Within GGA-PBEsol, a Ti atom occupying a Ni lattice site in Cr3Si-type NiV3 (1 in every 8 substituted) is found to have a density of states within about 0.4 eV of the Fermi level of 1.235 states/eV per atom.
IrRu5Nb4 (P-1) was studied in DFT-LDA (remark: doubtful: it includes the strain energy of another functional's geometry), where its formation energy equals -0.2 eV per atom.
A neutral Br interstitial in LaSrNaBr6 (P3) (27-atom simulation cell) was studied in r2SCAN meta-GGA, where its net spin moment of the cell equals 1 μB and its largest spin moment on one atom equals 0.515 μB.
Within r2SCAN meta-GGA, a Sb atom occupying a Ti lattice site in tetragonal TiPbO3 (P4mm) (1 in every 8 substituted) (remark: doubtful) is found to have a net spin moment of the cell of 0.111 μB and a largest spin moment on one atom of 0.038 μB.
A Sb atom occupying a Mg lattice site in V2MgO4 (Imma) (1 in every 4 substituted) was studied in GGA-PBEsol, where its substitution energy equals 6.2 eV.
A neutral Cu vacancy in MgCu4Zn3 (P4/mmm) (32-atom cell) was studied in GGA-PBEsol, where its density of states within about 0.4 eV of the Fermi level equals 0.262 states/eV per atom.
GaNi14Cr (P4/mmm) was studied in r2SCAN meta-GGA, where its density of states within about 0.4 eV of the Fermi level equals 1.110 states/eV per atom, its spin polarisation near the Fermi level equals -44.15 % and its largest spin moment on one atom equals 2.717 μB.
The (110) surface of Al2Ir3Mo (P4/mmm) (film 4.1 angstroms in thickness) was studied in r2SCAN meta-GGA, where its work function equals 4.9 eV.
Within r2SCAN+rVV10, a two-dimensional crystal of Re2CoO8 (P-3m1) (2 monolayers) is found to have a mean distance to the nearest neighbour of 1.759 Å, a height between the outermost atoms of 12.93 Å and a mean spacing of the layers of 6.045 Å.
A neutral As vacancy (site 3 of 5) in In3Al3As5Sb (P3m1) (36-atom cell) was studied in vdW-DF-C09 (remark: doubtful: the moment doesn't fit the electron count, so bands are partly filled on this k-mesh), where its net spin moment of the cell equals 0.857 μB and its largest spin moment on one atom equals 0.151 μB.
Within r2SCAN meta-GGA, a Nb atom occupying a Rh lattice site in L12 Rh3Ta (Pm-3m) (1 in every 24 substituted) is found to have a density of states within about 0.4 eV of the Fermi level of 0.591 states/eV per atom.
The (001) surface of KCsO (C2/m) (film 20.3 angstroms in thickness) was studied in HSE06 hybrid DFT, where its theoretical band gap equals 1.4 eV.
Sc2AgZn (P4/mmm) was studied in GGA-PBEsol, where its density of states within about 0.4 eV of the Fermi level equals 0.882 states/eV per atom.
The (110) surface of Pd3Hf5 (P4/mmm) (film 4.6 angstroms in thickness) was studied in r2SCAN meta-GGA, where its surface energy equals 1.8 J/m².
Within DFT-LDA, the (100) surface of Sn4PSe3 (I4/mmm) (film 8.7 angstroms in thickness) (remark: doubtful: it includes the strain energy of another functional's geometry) is found to have a surface energy of 0.4 J/m².
In6P2As3Sb (Pmm2) was studied in r2SCAN meta-GGA, where its shear modulus (Hill average) equals 29.15 GPa, its Young's modulus (Hill average) equals 74.70 GPa, its Poisson's ratio (Hill average) equals 0.281, its Vickers hardness (empirical estimate) equals 4.402 GPa, its longitudinal speed of sound in a polycrystal equals 4.246 km/s and its transverse speed of sound in a polycrystal equals 2.343 km/s.
Within r2SCAN meta-GGA, the (110) surface of Ta3Mo2 (I4/mmm) (4.5 Å film) (remark: doubtful) is found to have a density of states within about 0.2 eV of the Fermi level of 1.003 states/eV per atom.
Within DFT-LDA, a Cd atom occupying a Ca lattice site in Ga2CaO4 (Fd-3m) (1 in every 4 substituted) (remark: doubtful: it includes the strain energy of another functional's geometry) is found to have a substitution energy of 3.8 eV.
ZrIn2Se3 (P2_1/m) was studied in HSE06 hybrid DFT, where its theoretical gap between filled and empty levels equals 0.196 eV.
Sc6Te4S (C2/m) was studied in r2SCAN meta-GGA, where its elastic Debye temperature equals 282.0 K.
Within GGA-PBEsol, a Se atom occupying a Cl lattice site in AgLiCl2 (I-42d) (1 in every 16 substituted) is found to have a substitution energy of 2.0 eV.
Within GFN1-xTB (tight binding), a neutral Si-on-C antisite (site 3 of 3) in SiC (Imm2) (30-atom cell) is found to have a density of states within about 0.4 eV of the Fermi level of 0.152 states/eV per atom.
A neutral Co-site vacancy in Al3Co2 (I4/mmm) (25-atom simulation cell) was studied in r2SCAN meta-GGA, where its density of states within about 0.4 eV of the Fermi level equals 0.283 states/eV per atom, its spin polarisation near the Fermi level equals 21.18 %, its net spin moment of the cell equals 2.8 μB and its largest spin moment on one atom equals 0.898 μB.
Ge substituting for Ga (next to 1 Ga and 3 Se) in InGa3Se2S2 (P-3m1) (1 in 18) was studied in r2SCAN+rVV10, where its substitution energy equals 2.0 eV.
A neutral Au-site vacancy (6-fold site) in Sn3Au3Sr (Pmmn) (28-atom simulation cell) was studied in TM, where its density of states within about 0.4 eV of the Fermi level equals 0.350 states/eV per atom.
A Zn atom occupying an Al lattice site (8-fold site) in Al3AgPt4Y2 (P-4m2) (x_Zn = 6.67%) was studied in GGA-PBEsol, where its density of states within about 0.4 eV of the Fermi level equals 0.451 states/eV per atom.
A Ni atom occupying an Au lattice site (site 3 of 3) in ZnAu5Pd2 (Pbam) (1 in every 20 substituted) was studied in r2SCAN+rVV10 (remark: doubtful: it includes the strain energy of another functional's geometry), where its substitution energy equals 0.6 eV.
Cs4HF2Br (Pmmm) was studied in DFT-LDA, where its formation energy equals -2.1 eV per atom.
Within HSEsol, Sn2CuAu8 (C2/m) is found to have a density of states within about 0.4 eV of the Fermi level of 0.266 states/eV per atom.
Within r2SCAN meta-GGA, Ba3P2O8 (R-3m) is found to have a lattice constant a of 5.613 Å and a lattice constant c of 21.06 Å. When it is measured, a = 5.604 Å (single crystal, single-crystal diffraction).
Within r2SCAN meta-GGA, the (111) surface of MnRb2I6 (Fm-3m) (film 12.8 angstroms in thickness) is found to have a net magnetic moment of 0.3 μB per atom.
Within GGA-PBEsol, CaInN (P4/nmm) is found to have a theoretical band gap of 0.0 eV.